Q: What does rSCAN give for C15 Mn$_{2}$Zr [Fd$\bar{3}$m]?
A: The computed bandgap energy is 0.00 eV.

Q: What does DFT-PBEsol give for ordered CuAl$_{0.5}$Ga$_{0.5}$O$_{2}$ [P$\bar{3}$m1] (superlattice with 1/1 periodicity)?
A: The incompressibility is 175 GPa.

Q: What does DFT-r2SCAN give for SnHf$_{2}$ [I4/mcm]?
A: The lattice parameter along the a axis is 6.873 angstrom, the cell parameter along the c axis is 5.584 angstrom, the mass per unit volume is 11.98 g/cm^3, the mean distance to the closest neighbouring atom is 2.866 angstrom and the average nearest-neighbor distance around Sn (CN = 10) is 2.933 angstrom.

Q: What does DFT-r2SCAN give for LiEuTeH [P4/nmm] (remark: doubtful: the gap is so narrow that the bands may be inverted)?
A: The harmonic mean of the directional hole effective masses is 5.624 m0.

Experimentally, Sr3NBi (Pm-3m) has a band gap of 0.89 eV (powder, diffuse reflectance).
Q: What does DFT-HSE06 give for Sr3NBi [P63/mmc]?
A: The computed bandgap energy is 0.82 eV.

Task: estimate the PBEsol+DMFT result for WVB$_{4}$ [Pmmm] (superlattice with 1/1 periodicity).
Answer: highest long-lived on-site d-electron moment in the paramagnetic (PM) phase 0.272 μ_B, maximum short-time (τ = 0) d-shell moment 1.813 μ_B and quasi-particle mass in units of the bare band mass 1.186

Task: estimate the DFT-PBEsol result for Bi$_{2}$Sn$_{2}$InTl [Pm] (superlattice with 1/1 periodicity).
Answer: average nearest-neighbor distance around In (CN = 12) 3.421 angstrom and average nearest-neighbor distance around Tl (CN = 12) 3.433 angstrom

Q: What does DFT-r2SCAN give for Au2Ti [Cmcm] (remark: doubtful: it includes the strain energy of another functional's geometry)?
A: The E$_{f}$ is -0.37 eV per atom.

Q: What does DFT-HSE06 give for Hf2SiGeO8 [P2/c] (2 + 2 superlattice)?
A: The average nearest-neighbor distance around Si (CN = 4) is 1.629 angstrom and the average nearest-neighbor distance around Ge (CN = 4) is 1.729 angstrom.

Task: estimate the DFT-r2SCAN result for ordered K$_{0.5}$Rb$_{0.5}$GdSeS [P2/m] (superlattice with 1/1 periodicity).
Answer: largest local magnetic moment (spin contribution) 6.769 μ_B

Q: What does DFT-PBEsol give for VTiN$_{2}$ [R$\bar{3}$m] (superlattice with 2/2 periodicity)?
A: The computed bandgap energy is 0.00 eV.

Task: estimate the DFT-PBEsol result for Ni$_{2}$Nb [Immm].
Answer: R(589 nm) 57.42 %, 589 nm refractive index 4.274, k at 589 nm 3.513, 193 nm refractive index 0.927 and k at 193 nm 2.368